Relaxed structures from a DFT study of interstitial O in Sb2S3 (Pnma)

They can include metastable forms and reference structures, such as a clean host or a free molecule. Learned potentials proposed many of the starting structures, and made any amorphous part.

A periodic cell (OS36Sb24, charge +4), relaxed in r2SCAN+rVV10 with forces of up to 0.51 eV/Å left:
61
Lattice="0 0 -11.2231 0 -11.4668 0 -11.522 0 0" pbc="T T T"
Sb -0.027 -10.394 -11.16
Sb -3.946 -10.273 -11.216
Sb -9.667 -6.975 -10.454
Sb -5.833 -6.925 -10.546
Sb -1.987 -6.957 -10.429
S -5.837 -1.455 -10.335
S -9.631 -1.588 -10.218
S -1.996 -1.447 -10.21
S -9.677 -9.233 -9.464
S -5.833 -9.164 -9.527
S -2.006 -9.207 -9.444
Sb -7.674 -2.772 -9.238
Sb -3.923 -2.645 -9.155
S -7.769 -6.257 -8.776
S -3.903 -6.201 -8.778
Sb -0.029 -2.561 -8.802
S -0.075 -6.22 -8.717
S -7.625 -0.749 -7.474
S -3.956 -0.608 -7.525
S -0.01 -0.472 -7.466
Sb -3.885 -8.181 -7.182
Sb -0.058 -8.231 -7.166
Sb -7.758 -8.224 -7.15
S -9.665 -3.433 -6.735
S -1.99 -3.343 -6.734
S -5.65 -3.609 -6.397
S -9.664 -7.146 -5.891
S -5.843 -7.092 -5.893
S -1.97 -7.146 -5.873
Sb -5.753 -1.041 -5.843
Sb -9.587 -1.106 -5.676
Sb -1.874 -1.027 -5.691
Sb -0.028 -4.358 -5.344
Sb -7.458 -4.645 -4.876
Sb -3.857 -4.492 -4.781
S -7.771 -10.063 -4.615
S -0.1 -10.095 -4.636
S -3.952 -10.043 -4.64
S -0.039 -2.192 -4.097
S -7.85 -2.397 -3.823
S -3.687 -2.263 -3.721
Sb -9.695 -9.043 -3.286
Sb -5.855 -8.982 -3.301
Sb -2.013 -9.036 -3.345
S -5.737 -5.153 -3.089
S -9.967 -5.18 -2.978
O -1.481 -4.655 -2.855
S -0.401 -5.405 -2.062
S -9.666 -11.053 -1.762
S -5.833 -10.981 -1.782
S -2.012 -11.029 -1.76
Sb -5.75 -2.962 -1.656
Sb -9.489 -2.932 -1.745
Sb -2.025 -2.564 -1.582
S -7.772 -8.06 -1.051
S -0.078 -8.222 -0.991
S -3.91 -8.046 -1.047
S -7.685 -4.184 -0.481
S -3.762 -4.076 -0.535
S -0.042 -4.238 -0.384
Sb -7.726 -10.309 -0.024

A periodic cell (OS36Sb24, charge +3, atomic moments summing to 0.7 μB), relaxed in r2SCAN+rVV10 with forces of up to 0.34 eV/Å left:
61
Lattice="0 0 -11.2231 0 -11.4668 0 -11.522 0 0" pbc="T T T"
Sb -4.005 -10.215 -11.012
Sb -11.431 -10.101 -11.038
Sb -1.977 -6.857 -10.471
Sb -5.811 -6.851 -10.428
Sb -9.628 -6.816 -10.449
S -9.623 -1.515 -10.094
S -5.8 -1.473 -10.134
O -2.466 -1.216 -10.099
S -9.649 -9.109 -9.424
S -1.963 -9.086 -9.372
S -5.818 -9.093 -9.342
Sb -7.692 -2.619 -8.956
Sb -3.954 -2.51 -8.76
S -7.739 -6.244 -8.666
S -0.031 -6.197 -8.668
S -3.885 -6.195 -8.65
Sb -11.385 -2.573 -8.573
S -7.691 -0.512 -7.398
S -3.794 -0.447 -7.396
S -0.107 -0.435 -7.397
Sb -11.466 -8.259 -7.258
Sb -3.973 -8.286 -7.297
Sb -7.713 -8.232 -7.076
S -5.631 -3.352 -6.78
S -9.749 -3.343 -6.798
S -1.922 -3.452 -6.548
S -5.787 -7.198 -5.856
S -1.934 -7.203 -5.919
S -9.638 -7.171 -5.841
Sb -9.544 -1.083 -5.664
Sb -5.789 -1.103 -5.708
Sb -1.932 -1.161 -5.544
Sb -3.879 -4.55 -4.95
Sb -0.028 -4.571 -4.864
Sb -7.694 -4.66 -4.691
S -3.857 -10.078 -4.472
S -0.097 -10.075 -4.458
S -7.755 -10.026 -4.484
S -7.72 -2.262 -4.06
Sb -1.979 -8.62 -3.758
S -3.855 -2.336 -3.839
S -0.014 -2.319 -3.825
Sb -9.677 -8.903 -3.252
Sb -5.796 -8.934 -3.232
S -1.945 -5.4 -3.236
S -9.561 -5.19 -3.06
S -5.822 -5.184 -3.089
Sb -1.94 -3.389 -1.801
S -5.799 -10.951 -1.694
S -9.661 -10.926 -1.679
S -2.108 -11.299 -1.501
Sb -9.629 -3.161 -1.477
Sb -5.77 -3.136 -1.522
S -7.712 -8.009 -0.953
S -3.858 -8.04 -0.923
S -0.064 -7.945 -0.949
S -0.035 -4.325 -0.381
S -3.845 -4.232 -0.351
S -7.67 -4.28 -0.248
Sb -7.722 -10.32 -0.077
S -1.543 -1.206 -0.111

A periodic cell (OS36Sb24, charge +4), relaxed in HSE06 with forces of up to 0.17 eV/Å left:
61
Lattice="0 0 -11.2231 0 -11.4668 0 -11.522 0 0" pbc="T T T"
Sb -4.051 -10.214 -11.008
Sb -11.414 -10.056 -10.988
Sb -5.836 -6.889 -10.455
O -2.225 -1.299 -10.508
Sb -1.995 -6.883 -10.44
Sb -9.638 -6.82 -10.418
S -5.796 -1.523 -10.073
S -9.641 -1.529 -10.044
S -9.687 -9.126 -9.437
S -5.815 -9.104 -9.364
S -1.954 -9.092 -9.376
Sb -7.704 -2.674 -9.001
S -7.768 -6.308 -8.688
S -3.891 -6.212 -8.669
S -0.044 -6.206 -8.67
Sb -3.991 -2.542 -8.633
Sb -11.387 -2.576 -8.53
S -7.679 -0.545 -7.375
S -3.763 -0.444 -7.384
Sb -3.998 -8.251 -7.292
S -0.105 -0.46 -7.34
Sb -11.492 -8.22 -7.22
Sb -7.741 -8.234 -7.039
S -5.573 -3.319 -6.766
S -9.752 -3.33 -6.741
S -1.923 -3.44 -6.475
S -5.817 -7.196 -5.871
S -1.948 -7.196 -5.889
S -9.643 -7.164 -5.832
Sb -5.789 -1.061 -5.742
Sb -9.474 -1.092 -5.634
Sb -1.882 -1.143 -5.538
Sb -11.509 -4.535 -4.869
Sb -3.822 -4.534 -4.858
Sb -7.681 -4.67 -4.656
S -7.761 -10.019 -4.458
S -3.898 -10.039 -4.492
S -0.09 -10.036 -4.476
S -7.67 -2.27 -4.088
Sb -1.99 -8.639 -3.75
S -0.054 -2.347 -3.758
S -3.764 -2.373 -3.696
Sb -9.69 -8.92 -3.221
Sb -5.81 -8.936 -3.216
S -1.917 -5.365 -3.227
S -9.54 -5.16 -3.053
S -5.834 -5.171 -3.051
S -2.385 -11.321 -1.806
Sb -1.934 -3.412 -1.81
S -5.831 -10.925 -1.658
S -9.666 -10.9 -1.641
Sb -9.623 -3.162 -1.464
Sb -5.746 -3.142 -1.516
S -3.894 -8.054 -0.889
S -7.726 -8.016 -0.911
S -0.09 -7.986 -0.947
S -1.473 -1.081 -0.549
S -0.034 -4.292 -0.392
S -3.818 -4.21 -0.374
S -7.676 -4.256 -0.213
Sb -7.738 -10.318 -0.072

A periodic cell (OS36Sb24, charge +3, net moment 1 μB), relaxed in HSE06 with forces of up to 0.23 eV/Å left:
61
Lattice="0 0 -11.2231 0 -11.4668 0 -11.522 0 0" pbc="T T T"
Sb -4.008 -10.238 -11.016
Sb -11.386 -10.03 -11.001
Sb -1.981 -6.885 -10.452
Sb -5.805 -6.879 -10.426
Sb -9.622 -6.795 -10.412
O -2.212 -1.223 -10.191
S -9.653 -1.523 -10.098
S -5.81 -1.501 -10.13
S -9.648 -9.089 -9.43
S -1.956 -9.087 -9.377
S -5.832 -9.08 -9.331
Sb -7.713 -2.595 -8.961
S -7.756 -6.261 -8.668
S -3.88 -6.221 -8.654
S -0.041 -6.216 -8.665
Sb -4.011 -2.511 -8.693
Sb -11.38 -2.569 -8.561
S -7.702 -0.541 -7.401
S -3.788 -0.454 -7.376
Sb -3.992 -8.285 -7.307
S -0.101 -0.469 -7.348
Sb -11.477 -8.237 -7.222
Sb -7.727 -8.222 -7.078
S -9.742 -3.332 -6.787
S -5.623 -3.327 -6.826
S -1.935 -3.447 -6.538
S -5.803 -7.223 -5.866
S -1.941 -7.237 -5.897
S -9.641 -7.176 -5.833
Sb -9.536 -1.105 -5.658
Sb -5.788 -1.108 -5.712
Sb -1.921 -1.185 -5.527
Sb -0.031 -4.555 -4.875
Sb -3.846 -4.546 -4.94
Sb -7.7 -4.664 -4.671
S -3.87 -10.063 -4.466
S -0.086 -10.058 -4.456
S -7.748 -10.025 -4.453
S -7.694 -2.277 -4.099
S -3.882 -2.35 -3.876
S -0.011 -2.328 -3.863
Sb -1.976 -8.631 -3.749
S -1.948 -5.383 -3.268
Sb -9.67 -8.923 -3.228
Sb -5.801 -8.943 -3.219
S -9.574 -5.162 -3.081
S -5.826 -5.182 -3.102
Sb -1.951 -3.398 -1.796
S -5.808 -10.923 -1.659
S -2.29 -11.283 -1.586
S -9.647 -10.889 -1.64
Sb -9.637 -3.173 -1.468
Sb -5.771 -3.174 -1.531
S -3.883 -8.057 -0.879
S -7.71 -8.002 -0.918
S -0.059 -7.929 -0.941
S -3.865 -4.273 -0.383
S -0.034 -4.333 -0.398
S -7.69 -4.276 -0.261
S -1.428 -1.079 -0.251
Sb -7.712 -10.298 -0.061

A periodic cell (OS36Sb24, charge +2), relaxed in HSE06 with forces of up to 0.17 eV/Å left:
61
Lattice="0 0 -11.2231 0 -11.4668 0 -11.522 0 0" pbc="T T T"
Sb -9.602 -6.916 -10.511
Sb -5.791 -6.945 -10.541
Sb -1.923 -6.886 -10.542
S -5.874 -1.673 -10.122
S -9.67 -1.504 -10.128
S -2.145 -1.228 -9.636
S -9.632 -9.152 -9.519
S -5.791 -9.153 -9.513
S -1.921 -9.099 -9.538
Sb -7.808 -2.662 -8.92
S -7.702 -6.258 -8.785
S -3.863 -6.251 -8.8
S -0.01 -6.215 -8.784
Sb -4.173 -2.948 -8.771
Sb -11.511 -2.602 -8.638
S -2.967 -0.185 -8.067
O -4.15 -1.203 -7.59
S -7.696 -0.636 -7.391
S -11.391 -0.541 -7.277
Sb -7.687 -8.219 -7.246
Sb -3.837 -8.195 -7.227
Sb -0.004 -8.175 -7.244
S -5.739 -3.528 -6.715
S -9.635 -3.438 -6.578
S -1.923 -3.385 -6.613
S -5.765 -7.185 -5.955
S -9.6 -7.161 -5.944
S -1.928 -7.148 -5.945
Sb -5.816 -1.331 -5.62
Sb -9.469 -1.142 -5.636
Sb -1.682 -1.205 -5.501
Sb -11.448 -4.572 -4.903
Sb -3.803 -4.624 -4.77
Sb -7.687 -4.676 -4.717
S -7.71 -10.082 -4.598
S -3.886 -10.072 -4.62
S -0.046 -10.054 -4.593
S -7.54 -2.292 -3.995
S -0.025 -2.286 -3.897
S -3.85 -2.361 -3.843
Sb -5.784 -9.017 -3.351
Sb -9.63 -9.011 -3.324
Sb -1.976 -9.007 -3.345
S -5.772 -5.211 -3.055
S -1.891 -5.214 -3.107
S -9.604 -5.032 -3.104
S -9.627 -10.954 -1.758
S -5.78 -10.963 -1.756
S -1.959 -10.959 -1.772
Sb -1.941 -3.18 -1.731
Sb -5.761 -3.163 -1.528
Sb -9.614 -3.046 -1.339
S -0.021 -8.026 -1.062
S -7.708 -8.048 -1.029
S -3.866 -8.023 -1.04
S -7.726 -4.31 -0.321
S -3.806 -4.199 -0.342
S -0.035 -4.175 -0.316
Sb -3.88 -10.259 -0.069
Sb -0.028 -10.24 -0.053
Sb -7.717 -10.272 -0.021

A periodic cell (OS36Sb24, charge +1, net moment 1 μB), relaxed in HSE06 with forces of up to 0.23 eV/Å left:
61
Lattice="0 0 -11.2231 0 -11.4668 0 -11.522 0 0" pbc="T T T"
Sb -7.748 -10.303 -11.216
Sb -3.961 -10.27 -11.2
Sb -0.102 -10.26 -11.171
Sb -9.649 -6.897 -10.518
Sb -1.944 -6.891 -10.527
Sb -5.798 -6.852 -10.367
S -5.734 -1.413 -10.155
S -1.895 -1.43 -10.17
S -9.578 -1.453 -10.146
S -5.816 -9.16 -9.545
S -9.623 -9.112 -9.474
S -1.97 -9.104 -9.471
Sb -11.499 -2.535 -8.924
Sb -7.649 -2.517 -8.898
Sb -3.81 -2.5 -8.924
S -0.021 -6.174 -8.804
S -7.695 -6.26 -8.707
S -3.921 -6.246 -8.735
Sb -0.023 -8.192 -7.371
S -11.497 -0.578 -7.364
S -7.631 -0.549 -7.361
S -3.786 -0.537 -7.347
Sb -7.717 -8.24 -7.165
Sb -3.891 -8.227 -7.169
S -9.55 -3.482 -6.633
S -1.883 -3.495 -6.633
S -5.715 -3.442 -6.6
S -1.956 -7.16 -6.012
S -9.665 -7.252 -5.935
S -5.795 -7.156 -5.905
Sb -1.886 -1.254 -5.672
Sb -9.543 -1.254 -5.647
Sb -5.731 -1.211 -5.618
S -0.7 -9.953 -4.99
Sb -11.447 -4.569 -4.859
Sb -7.597 -4.564 -4.868
Sb -3.771 -4.551 -4.871
S -7.657 -10.024 -4.48
S -3.929 -9.932 -4.47
O -10.813 -10.332 -4.422
S -11.483 -2.318 -3.902
S -7.627 -2.323 -3.889
S -3.782 -2.302 -3.899
Sb -9.52 -9.061 -3.162
Sb -5.831 -8.87 -3.229
Sb -2.144 -8.838 -3.132
S -9.55 -5.206 -3.129
S -5.706 -5.183 -3.123
S -1.874 -5.189 -3.127
S -1.915 -10.88 -1.759
S -9.665 -11.01 -1.675
S -5.803 -10.896 -1.716
Sb -9.551 -3.225 -1.607
Sb -5.711 -3.207 -1.599
Sb -1.875 -3.212 -1.599
S -7.82 -8.104 -1.097
S -3.878 -8.036 -0.989
S -0.037 -8.004 -0.929
S -11.471 -4.283 -0.341
S -7.624 -4.268 -0.337
S -3.793 -4.269 -0.326

A periodic cell (OS36Sb24), relaxed in HSE06 with forces of up to 0.36 eV/Å left:
61
Lattice="0 0 -11.2231 0 -11.4668 0 -11.522 0 0" pbc="T T T"
Sb -7.467 -10.444 -11.205
Sb -3.729 -10.237 -11.14
Sb -1.806 -6.878 -10.48
Sb -9.516 -6.961 -10.414
Sb -5.635 -6.895 -10.395
S -9.661 -1.473 -10.113
S -5.794 -1.462 -10.125
S -1.95 -1.437 -10.137
S -9.57 -9.153 -9.376
S -5.677 -9.127 -9.416
S -1.827 -9.102 -9.445
Sb -7.725 -2.517 -8.856
Sb -3.864 -2.504 -8.86
Sb -0.043 -2.519 -8.861
S -11.448 -6.23 -8.717
S -7.614 -6.25 -8.692
S -3.815 -6.234 -8.724
S -7.717 -0.535 -7.337
S -3.872 -0.527 -7.342
S -0.04 -0.54 -7.332
Sb -11.46 -8.231 -7.215
Sb -7.623 -8.236 -7.201
Sb -3.803 -8.211 -7.143
S -9.627 -3.409 -6.584
S -5.777 -3.412 -6.589
S -1.952 -3.416 -6.574
S -9.538 -7.18 -5.929
S -5.708 -7.169 -5.89
S -1.887 -7.127 -5.928
Sb -9.654 -1.176 -5.591
Sb -5.806 -1.175 -5.611
Sb -1.96 -1.168 -5.599
Sb -0.042 -4.534 -4.856
Sb -7.719 -4.534 -4.835
Sb -3.876 -4.528 -4.839
S -0.069 -9.954 -4.563
S -7.661 -10.005 -4.458
S -3.845 -10.001 -4.501
S -7.71 -2.289 -3.872
S -3.874 -2.285 -3.859
S -0.032 -2.289 -3.883
Sb -9.598 -8.853 -3.337
Sb -1.938 -8.885 -3.317
Sb -5.766 -8.93 -3.202
S -9.62 -5.156 -3.114
S -5.786 -5.165 -3.106
S -1.934 -5.165 -3.113
S -9.952 -11.052 -2.103
S -5.578 -10.927 -1.663
S -1.887 -10.86 -1.709
Sb -5.771 -3.193 -1.571
Sb -1.922 -3.202 -1.567
O -8.531 -11.464 -1.485
Sb -9.599 -3.193 -1.548
S -7.763 -8.253 -1.046
S -11.48 -7.993 -0.957
S -3.777 -7.999 -0.913
S -7.686 -4.268 -0.312
S -3.842 -4.27 -0.322
S -0.004 -4.284 -0.318
Sb -0.003 -10.25 -0.011

A periodic cell (OS36Sb24, charge -1, net moment 1 μB), relaxed in HSE06:
61
Lattice="0 0 -11.2231 0 -11.4668 0 -11.522 0 0" pbc="T T T"
Sb -3.835 -10.198 -11.075
Sb -0.056 -10.193 -11.067
Sb -9.585 -6.998 -10.465
Sb -5.801 -6.999 -10.471
S -9.518 -1.417 -10.284
S -5.799 -1.424 -10.277
Sb -1.925 -6.547 -10.144
S -1.944 -1.476 -10.13
O -1.92 -4.354 -9.565
S -9.628 -9.187 -9.399
S -5.753 -9.181 -9.398
S -1.935 -9.088 -9.425
Sb -3.607 -3.178 -9.427
Sb -0.256 -3.163 -9.426
Sb -7.668 -2.556 -9.214
S -7.687 -6.285 -8.695
S -11.463 -6.298 -8.591
S -3.913 -6.294 -8.595
S -7.657 -0.561 -7.433
S -11.494 -0.531 -7.388
S -3.813 -0.525 -7.383
Sb -11.514 -8.328 -7.056
Sb -3.827 -8.32 -7.061
Sb -7.667 -8.231 -7.127
S -1.896 -3.444 -6.577
S -9.604 -3.44 -6.526
S -5.708 -3.436 -6.527
S -9.598 -7.181 -5.875
S -5.74 -7.18 -5.871
S -1.906 -7.198 -5.862
Sb -1.871 -1.136 -5.893
Sb -9.586 -1.121 -5.792
Sb -5.715 -1.118 -5.799
Sb -11.449 -4.503 -4.89
Sb -3.864 -4.507 -4.882
Sb -7.658 -4.487 -4.846
S -7.721 -10.006 -4.509
S -3.871 -9.969 -4.44
S -0.041 -9.972 -4.44
S -7.672 -2.263 -3.838
S -3.78 -2.293 -3.795
S -0.043 -2.272 -3.82
Sb -5.805 -8.955 -3.18
Sb -9.623 -8.949 -3.19
Sb -1.959 -8.923 -3.132
S -1.9 -5.176 -3.107
S -9.58 -5.114 -3.103
S -5.75 -5.122 -3.099
Sb -1.919 -3.043 -1.976
S -9.609 -10.934 -1.688
S -5.794 -10.946 -1.689
Sb -5.836 -3.073 -1.651
S -1.937 -10.902 -1.647
Sb -9.515 -3.068 -1.641
S -11.481 -8.04 -0.952
S -3.913 -8.044 -0.966
S -7.694 -8.067 -0.892
S -11.403 -4.257 -0.465
S -3.935 -4.256 -0.477
S -7.669 -4.25 -0.368
Sb -7.711 -10.43 -0.004

A periodic cell (OS36Sb24, charge -2), relaxed in HSE06:
61
Lattice="0 0 -11.2231 0 -11.4668 0 -11.522 0 0" pbc="T T T"
Sb -3.809 -10.181 -11.059
Sb -0.046 -10.179 -11.059
Sb -9.578 -6.988 -10.478
Sb -5.798 -6.99 -10.482
S -9.534 -1.415 -10.307
S -5.839 -1.427 -10.304
S -1.949 -1.467 -10.162
Sb -1.921 -6.447 -10.13
O -1.922 -4.325 -9.516
S -9.63 -9.18 -9.409
S -5.74 -9.178 -9.406
S -1.928 -9.072 -9.441
Sb -3.628 -3.134 -9.427
Sb -0.241 -3.112 -9.424
Sb -7.689 -2.539 -9.216
S -7.681 -6.298 -8.702
S -11.449 -6.287 -8.584
S -3.917 -6.284 -8.586
S -7.681 -0.568 -7.432
S -11.506 -0.528 -7.4
S -3.849 -0.524 -7.396
Sb -11.507 -8.334 -7.074
Sb -7.66 -8.251 -7.134
Sb -3.817 -8.331 -7.082
S -9.612 -3.444 -6.505
S -5.722 -3.443 -6.515
S -1.903 -3.384 -6.524
S -9.585 -7.19 -5.897
S -5.737 -7.193 -5.892
S -1.899 -7.205 -5.879
Sb -9.649 -1.104 -5.81
Sb -5.714 -1.107 -5.811
Sb -1.921 -1.035 -5.843
Sb -11.463 -4.497 -4.897
Sb -3.845 -4.496 -4.902
Sb -7.651 -4.519 -4.821
S -7.711 -9.996 -4.516
S -3.868 -9.962 -4.442
S -0.021 -9.957 -4.444
S -7.669 -2.328 -3.784
S -3.804 -2.324 -3.762
S -0.015 -2.324 -3.757
Sb -9.61 -8.935 -3.194
Sb -5.802 -8.944 -3.186
Sb -1.95 -8.918 -3.132
S -9.589 -5.176 -3.099
S -5.737 -5.179 -3.102
S -1.909 -5.206 -3.104
Sb -1.906 -3.077 -1.975
S -9.597 -10.927 -1.701
S -5.791 -10.941 -1.701
S -1.928 -10.893 -1.652
Sb -9.498 -3.113 -1.679
Sb -5.833 -3.118 -1.673
S -11.474 -8.034 -0.961
S -3.901 -8.039 -0.973
S -7.685 -8.065 -0.891
S -11.417 -4.269 -0.439
S -7.666 -4.291 -0.364
S -3.925 -4.287 -0.439
Sb -7.694 -10.449 -0.023

A periodic cell (OS36Sb24, charge +4), relaxed in DD-RSH-CAM with forces of up to 0.32 eV/Å left:
61
Lattice="0 0 -11.2231 0 -11.4668 0 -11.522 0 0" pbc="T T T"
Sb -4.05 -10.22 -11.005
Sb -11.416 -10.061 -10.991
Sb -5.835 -6.889 -10.454
O -2.222 -1.296 -10.519
Sb -1.995 -6.882 -10.443
Sb -9.638 -6.822 -10.422
S -5.796 -1.522 -10.078
S -9.643 -1.531 -10.048
S -9.687 -9.131 -9.435
S -5.818 -9.105 -9.357
S -1.952 -9.095 -9.375
Sb -7.704 -2.681 -9.004
S -7.77 -6.305 -8.687
S -3.889 -6.209 -8.669
S -0.044 -6.202 -8.671
Sb -3.983 -2.538 -8.639
Sb -11.392 -2.577 -8.53
S -7.681 -0.544 -7.382
S -3.761 -0.437 -7.387
Sb -3.998 -8.251 -7.29
S -0.103 -0.456 -7.339
Sb -11.493 -8.219 -7.22
Sb -7.741 -8.235 -7.036
S -5.569 -3.321 -6.772
S -9.751 -3.332 -6.742
S -1.921 -3.439 -6.477
S -5.816 -7.196 -5.864
S -1.948 -7.192 -5.886
S -9.644 -7.162 -5.826
Sb -5.79 -1.06 -5.747
Sb -9.473 -1.088 -5.637
Sb -1.884 -1.139 -5.535
Sb -11.509 -4.537 -4.868
Sb -3.822 -4.536 -4.859
Sb -7.679 -4.671 -4.659
S -7.762 -10.021 -4.461
S -3.898 -10.044 -4.491
S -0.092 -10.038 -4.477
S -7.666 -2.267 -4.091
S -0.056 -2.344 -3.754
Sb -1.991 -8.637 -3.748
S -3.762 -2.371 -3.692
Sb -9.69 -8.919 -3.222
Sb -5.81 -8.938 -3.214
S -1.918 -5.366 -3.227
S -9.539 -5.16 -3.052
S -5.832 -5.172 -3.051
S -2.396 -11.324 -1.803
Sb -1.933 -3.405 -1.815
S -5.831 -10.93 -1.656
S -9.666 -10.904 -1.639
Sb -9.623 -3.158 -1.461
Sb -5.745 -3.138 -1.514
S -0.09 -7.987 -0.95
S -3.895 -8.055 -0.887
S -7.726 -8.015 -0.911
S -1.477 -1.08 -0.549
S -0.036 -4.292 -0.391
S -3.816 -4.21 -0.374
S -7.675 -4.26 -0.209
Sb -7.738 -10.32 -0.065

A periodic cell (OS36Sb24, charge +3, net moment 1 μB), relaxed in DD-RSH-CAM with forces of up to 0.50 eV/Å left:
61
Lattice="0 0 -11.2231 0 -11.4668 0 -11.522 0 0" pbc="T T T"
Sb -4.01 -10.242 -11.008
Sb -11.389 -10.036 -11.003
Sb -1.98 -6.883 -10.453
Sb -5.805 -6.876 -10.426
Sb -9.622 -6.795 -10.415
O -2.213 -1.224 -10.198
S -9.655 -1.524 -10.103
S -5.811 -1.5 -10.136
S -9.648 -9.092 -9.428
S -1.954 -9.088 -9.374
S -5.834 -9.079 -9.326
Sb -7.714 -2.601 -8.962
S -7.757 -6.259 -8.666
S -3.879 -6.218 -8.652
S -0.04 -6.212 -8.665
Sb -4.005 -2.508 -8.7
Sb -11.384 -2.57 -8.561
S -7.703 -0.541 -7.406
S -3.786 -0.45 -7.378
Sb -3.99 -8.285 -7.305
S -0.1 -0.466 -7.347
Sb -11.477 -8.237 -7.221
Sb -7.726 -8.224 -7.074
S -9.74 -3.336 -6.789
S -5.62 -3.329 -6.833
S -1.935 -3.445 -6.541
S -5.802 -7.223 -5.858
S -1.94 -7.232 -5.894
S -9.64 -7.174 -5.826
Sb -9.537 -1.102 -5.66
Sb -5.788 -1.108 -5.714
Sb -1.921 -1.18 -5.524
Sb -0.029 -4.557 -4.878
Sb -3.848 -4.548 -4.942
Sb -7.698 -4.664 -4.671
S -3.868 -10.068 -4.465
S -0.087 -10.06 -4.458
S -7.748 -10.028 -4.456
S -7.693 -2.271 -4.102
S -3.882 -2.348 -3.875
S -0.01 -2.327 -3.863
Sb -1.976 -8.627 -3.748
S -1.948 -5.386 -3.269
Sb -9.67 -8.922 -3.229
Sb -5.8 -8.942 -3.219
S -9.575 -5.163 -3.079
S -5.822 -5.187 -3.099
Sb -1.951 -3.396 -1.796
S -5.808 -10.926 -1.658
S -2.299 -11.29 -1.582
S -9.647 -10.894 -1.641
Sb -9.637 -3.17 -1.465
Sb -5.771 -3.17 -1.53
S -3.884 -8.058 -0.875
S -7.709 -7.999 -0.919
S -0.058 -7.927 -0.941
S -3.865 -4.276 -0.382
S -0.035 -4.335 -0.396
S -7.688 -4.277 -0.257
S -1.435 -1.082 -0.251
Sb -7.714 -10.299 -0.057

A periodic cell (OS36Sb24, charge +2), relaxed in DD-RSH-CAM with forces of up to 0.14 eV/Å left:
61
Lattice="0 0 -11.2231 0 -11.4668 0 -11.522 0 0" pbc="T T T"
Sb -9.602 -6.914 -10.515
Sb -5.785 -6.944 -10.546
Sb -1.918 -6.889 -10.543
S -5.867 -1.668 -10.115
S -9.678 -1.503 -10.128
S -2.139 -1.218 -9.651
S -9.632 -9.153 -9.519
S -5.788 -9.155 -9.514
S -1.921 -9.104 -9.54
Sb -7.811 -2.675 -8.924
S -7.7 -6.258 -8.786
S -3.858 -6.256 -8.798
S -0.009 -6.211 -8.781
Sb -4.167 -2.95 -8.759
Sb -0.014 -2.604 -8.635
S -2.978 -0.196 -8.084
O -4.126 -1.22 -7.604
S -7.698 -0.634 -7.396
S -11.392 -0.543 -7.27
Sb -7.686 -8.221 -7.243
Sb -3.832 -8.201 -7.225
Sb -0.005 -8.178 -7.243
S -5.745 -3.525 -6.726
S -9.635 -3.443 -6.574
S -1.919 -3.391 -6.604
S -5.762 -7.181 -5.955
S -9.6 -7.157 -5.941
S -1.925 -7.143 -5.938
Sb -5.816 -1.33 -5.623
Sb -9.469 -1.139 -5.641
Sb -1.689 -1.202 -5.497
Sb -11.445 -4.565 -4.911
Sb -3.803 -4.622 -4.764
Sb -7.694 -4.67 -4.709
S -7.71 -10.084 -4.605
S -3.882 -10.07 -4.623
S -0.048 -10.055 -4.6
S -7.532 -2.28 -3.997
S -0.027 -2.28 -3.893
S -3.852 -2.358 -3.838
Sb -5.783 -9.013 -3.356
Sb -9.63 -9.01 -3.326
Sb -1.976 -9.001 -3.34
S -5.775 -5.212 -3.051
S -1.898 -5.21 -3.105
S -9.608 -5.035 -3.101
S -9.626 -10.957 -1.762
S -5.779 -10.963 -1.761
S -1.958 -10.964 -1.774
Sb -1.943 -3.174 -1.724
Sb -5.757 -3.158 -1.522
Sb -9.621 -3.032 -1.333
S -0.02 -8.026 -1.063
S -7.707 -8.051 -1.029
S -3.863 -8.025 -1.041
S -7.732 -4.306 -0.318
S -3.805 -4.206 -0.343
S -0.039 -4.182 -0.315
Sb -3.879 -10.263 -0.068
Sb -0.029 -10.241 -0.05
Sb -7.717 -10.277 -0.016

A periodic cell (OS36Sb24, charge +1, net moment 1 μB), relaxed in DD-RSH-CAM with forces of up to 0.15 eV/Å left:
61
Lattice="0 0 -11.2231 0 -11.4668 0 -11.522 0 0" pbc="T T T"
Sb -7.748 -10.304 -11.219
Sb -3.962 -10.271 -11.201
Sb -0.101 -10.266 -11.166
Sb -9.65 -6.897 -10.521
Sb -1.946 -6.89 -10.53
Sb -5.8 -6.851 -10.371
S -5.735 -1.411 -10.157
S -1.895 -1.429 -10.173
S -9.579 -1.451 -10.148
S -5.819 -9.162 -9.545
S -9.622 -9.114 -9.472
S -1.972 -9.105 -9.468
Sb -11.499 -2.538 -8.925
Sb -7.65 -2.518 -8.898
Sb -3.811 -2.502 -8.926
S -0.023 -6.173 -8.806
S -7.697 -6.258 -8.706
S -3.925 -6.244 -8.735
Sb -0.026 -8.195 -7.37
S -11.497 -0.576 -7.364
S -7.631 -0.547 -7.361
S -3.786 -0.536 -7.349
Sb -7.718 -8.24 -7.162
Sb -3.893 -8.228 -7.167
S -9.549 -3.482 -6.631
S -1.883 -3.495 -6.632
S -5.714 -3.442 -6.599
S -1.959 -7.157 -6.011
S -9.669 -7.254 -5.928
S -5.796 -7.154 -5.898
Sb -1.886 -1.25 -5.67
Sb -9.541 -1.25 -5.644
Sb -5.729 -1.206 -5.617
S -0.674 -9.95 -4.988
Sb -11.448 -4.571 -4.859
Sb -7.596 -4.565 -4.868
Sb -3.771 -4.553 -4.871
S -7.656 -10.029 -4.488
S -3.927 -9.935 -4.478
O -10.809 -10.319 -4.415
S -11.483 -2.314 -3.902
S -7.627 -2.319 -3.887
S -3.782 -2.3 -3.897
Sb -9.527 -9.069 -3.174
Sb -5.831 -8.868 -3.229
Sb -2.138 -8.844 -3.139
S -9.55 -5.206 -3.127
S -5.706 -5.182 -3.12
S -1.873 -5.19 -3.125
S -1.914 -10.887 -1.759
S -9.669 -11.017 -1.679
S -5.803 -10.901 -1.721
Sb -9.55 -3.222 -1.604
Sb -5.71 -3.202 -1.598
Sb -1.873 -3.21 -1.597
S -7.819 -8.102 -1.103
S -3.881 -8.035 -0.993
S -0.04 -8.006 -0.927
S -11.469 -4.284 -0.335
S -7.623 -4.266 -0.333
S -3.792 -4.268 -0.321
